First-principles data

rhombohedral K4Te3 (No. 166) by r2SCAN+rVV10 => lowest zone-centre optical mode frequency 33 cm⁻¹, highest zone-centre phonon wavenumber with the longitudinal-optical (LO) correction 150 cm⁻¹
hexagonal Li5Cd3 (No. 193) by r2SCAN, for the best-conducting or the mean polarisation => lowest plasmon excitation energy (polarization-averaged or polarized along the best-conducting direction) 8.19 eV
tetragonal LaYFe4B4 (No. 123) by PBE => enthalpy of formation -0.41 eV/atom
cubic CaOsCdH6 (No. 216) by HSE06 => calculated band gap 4.20 eV
SrCaPt (Pnma) by r2SCAN => spectral width of the hyperbolic region 0.00 eV, CIELAB chroma 27, lightness in CIE L*a*b* colour space 81, CIE a* -6, CIELAB b* 26, minimum ħω_p over polarizations 2.43 eV
hexagonal CuSeCN (cuprous selenocyanate) (No. 186) by r2SCAN => theoretical density 3.58 g/cm3, formation energy with respect to competing phases 355 meV atom⁻¹, cohesive energy per atom 4.45 eV/atom
B2 YbAg by r2SCAN => enthalpy of formation -0.34 eV/atom
orthorhombic Mo3NiB3 (No. 63) by LDA => atomic volume 9.9 A^3/atom
trigonal ZrNbCAs (No. 164) by r2SCAN => theoretical density 7.34 g/cm3, formation energy with respect to competing phases 16 meV atom⁻¹, cohesive energy per atom 6.62 eV/atom, DOS(EF) 0.18 per eV per atom
cubic Li3NbS4 (No. 215) by r2SCAN+D3 => magnetic moment per atom 0.00 μ_B/atom
rhombohedral BaSn3I8 (No. 166) by r2SCAN, of the electrons alone => birefringence Δn 0.378, optical refractive index 2.348
Sr2AuAs (Fm-3m) by r2SCAN => enthalpy of formation -1.11 eV/atom
ScPO4 (Cmcm) by HSE06 => calculated direct band gap 5.62 eV
monoclinic K2LiNbO4 (No. 4) by G0W0 with spin-orbit coupling => calculated band gap 7.03 eV
rhombohedral NaAsF6 (sodium hexafluoroarsenate(V)) (No. 148) by PBE0 => enthalpy of formation -2.51 eV/atom
TaH (P3121) by PBEsol => enthalpy of formation -0.22 eV/atom
rhombohedral CaLaH4F (No. 160) by r2SCAN => theoretical density 3.87 g/cm3, formation energy with respect to competing phases 48 meV atom⁻¹, cohesive energy per atom 3.72 eV/atom
tetragonal ZrBeP (No. 129) by PBEsol => theoretical density 5.28 g/cm3, DOS(EF) 0.44 per eV per atom
CdAlCl4 (C2/m) by r2SCAN+rVV10 => magnetic moment per atom 0.00 μ_B/atom
MgHg2ZnS4 (P2221) by r2SCAN => atomic volume 23.4 A^3/atom
rhombohedral AgCrS2 (silver chromium disulfide) (No. 160) by r2SCAN => magnetic moment per atom 0.00 μ_B/atom
orthorhombic Ta3O7F (No. 38) by r2SCAN+rVV10 => lowest optic-mode frequency ω_opt,min 22 cm⁻¹, highest zone-centre phonon wavenumber with the longitudinal-optical (LO) correction 1029 cm⁻¹
trigonal iron thiogallate by r2SCAN, averaged at 300 K => avg. mh* 7.15 m₀
tetragonal Mn2ZnAs2 (No. 137) by r2SCAN, averaged at 300 K => avg. mh* 1.24 m₀
InSeCl (R3m) by a calculation of effective masses (r2SCAN on HSE06+D3's structure, without spin-orbit coupling) (remark: or more) => hole effective mass in the heaviest direction 50 m₀
orthorhombic PrTa3O9 (No. 65) by r2SCAN (remark: 4f moments left out) => magnetic moment per atom 0.00 μ_B/atom
Tl2SbF5 (I4mm) by vdW-DF-cx => theoretical density 6.48 g/cm3
trigonal HgNbO3 (No. 147) by r2SCAN+rVV10 => atomic volume 18.1 A^3/atom
orthorhombic copper germanium selenide by r2SCAN => atomic volume 21.6 A^3/atom; vs measured: Cu2GeSe3 (Cc): volume = 21.48 Å³/atom (293 K, diffraction)
PbRu(CN)4 (P21) by r2SCAN+rVV10 => atomic volume 19.9 A^3/atom
orthorhombic RaNiO2 (No. 63) by r2SCAN+rVV10 => enthalpy of formation -2.02 eV/atom
monoclinic TeSeO4 (No. 4) by r2SCAN+rVV10 => theoretical density 5.31 g/cm3, formation energy with respect to competing phases 31 meV atom⁻¹; vs measured: TeSeO4 (Cc): density = 4.927 g/cm³ (X-ray diffraction)